Simulation summary

Si2Ge3C (Imm2), +2.25% shear strain between [010] and [100] | PBEsol+SOC | density of states within about 0.2 eV of the Fermi energy 0.044 states/eV per atom
VTe₂ (vanadium ditelluride) (No. 187), under biaxial strain of -1% in the (0001) plane | LDA | net spin moment 0.29 μB per atom
MgV₂O₆ (magnesium metavanadate) (No. 12), -3.6% uniaxial deformation along [100], cell otherwise fixed | GW (G₀W₀@HSE06) (remark: doubtful: a label or description may not fit the structure that was computed) | calculated band-gap energy 5.37 eV
barium ruthenium iron oxide (BaRuFeO₆) (No. 149) | HSE06 (remark: doubtful) | net spin moment 0.00 μB per atom
hafnium zirconium germanide (HfZr₃Ge₄) (No. 8) | PBEsol | V/N 18.2 Å3/atom
SrPtTeO₆ (No. 149), under biaxial strain of -1.5% in the (0001) plane | r2SCAN | (0001) out-of-plane strain 1.662 %
La₂Rh₄NiPtB₂ (No. 139) | v2-sregTM | calculated band-gap energy 0.00 eV
MgCdS2 (R3m) | WC | V/N 24.0 Å3/atom
sphalerite zinc selenide, +3% uniaxial strain parallel to [001] | LDA (remark: without LO-TO splitting) | ω_max(Γ) 217 1/cm; vs experimental value: unstrained ZnSe (zinc blende, F-43m): highest zone-centre phonon = 205 cm⁻¹ (powder, 300 K, Raman scattering)
α-SnS (Pnma), -2.25% uniaxial strain along [010] | SCAN+rVV10 | uniaxial stress (+ tensile, − compressive) -1.170 GPa
Sn₃SeTe₂ (No. 164), cell parameters taken from Ge₃SeTe₂ | PBEsol (remark: without LO-TO splitting) | ω_max(Γ) 180 1/cm
Mn3Ni2 (Immm) | HSE06 (remark: doubtful) | net spin moment 2.93 μB per atom
AuCrS2 (R-3m) | HSE06 | V/N 19.4 Å3/atom; vs experimental value: AuCrS2 (R3m): volume = 18.78 Å³/atom (diffraction)
In₃GaN₃Sb (No. 160) | r2SCAN | V/N 18.4 Å3/atom
La3Bi2S (Immm) | PBEsol | Θ_D (elastic) 214.9 K
Cd₃ZnS₃Te (No. 156) | PET-OMat-S (machine-learned potential) | K_0 48 GPa